Compound  Symmetry  Case  Functional  Remark  Result  measured
TiPN3  Cc  -  r²SCAN  -  ΔEf -1.03 eV/atom  -
Sc3CuC4 (scandium copper carbide)  Immm  -  GGA-PBE  -  magnetic moment per atom 0.00 μB/atom  -
LuMn2B6  Immm  -  r²SCAN  -  magnetic moment per atom 0.00 μB/atom  -
Li6TiSi2O9  Cmc21  -  HSE  -  computed energy band gap 5.50 eV  -
Li2ThF6 (lithium thorium fluoride)  Fm-3m  -  HSE  -  V/N 10.6 Å^3/atom  -
RbAsSe2  C2/m  -  HSE  -  V/N 35.3 Å^3/atom  RbAsSe2 (C2/c): volume 32.94 Å³/atom (diffraction)
RbBr3 (rubidium bromide)  P4/mmm  -  r²SCAN+rVV10  -  V/N 40.6 Å^3/atom  -
CaAl2S4 (calcium aluminum sulfide)  I-4  compare: structure  PBE against the same structure  -  E_PBE − E_PBE(lower structure in the trial's report) 41 meV/atom  -
ZrV2O6I2  P-3m1  -  r²SCAN  without LO-TO splitting  ω_max(Γ) 1021 cm^-1  -
L10 TiGa  -  -  r²SCAN  -  spectral width of the hyperbolic region 0.00 eV; CIE 1976 a,b chroma 2; color coordinate L* 74; a* 1; b* color value (+ yellow, − blue) 1; lowest plasma energy ħω_p over all polarisations 4.42 eV  -
NaTlCr2O8 (sodium thallium chromium oxide)  I-4  -  r²SCAN  -  me* 0.86 m_e  -
AgTaOCl4  C2/m  -  r²SCAN+rVV10  -  ΔEf -1.65 eV/atom  -